C27H18Br2 (C2) by r2SCAN+rVV10 => volume 11.4 Å³ per atom [experiment: volume = 11.90 Å³/atom (153 K, diffraction)]
LaScNi2Ga2 intermetallic (P-3m1) by r2SCAN => bulk modulus 93 GPa
Sc6Si2Te3Se (C2/m) by r2SCAN => interband ε2 (0.5 eV) 8.5, interband ε2 (0.75 eV) 4.4, interband ε2 (1 eV) 6.2, interband ε2 (1.25 eV) 11, interband ε2 (1.5 eV) 14, interband ε2 (2 eV) 12
Ba2MgS3 (Pnma) by r2SCAN+rVV10 => mean electron effective mass 0.58 electron masses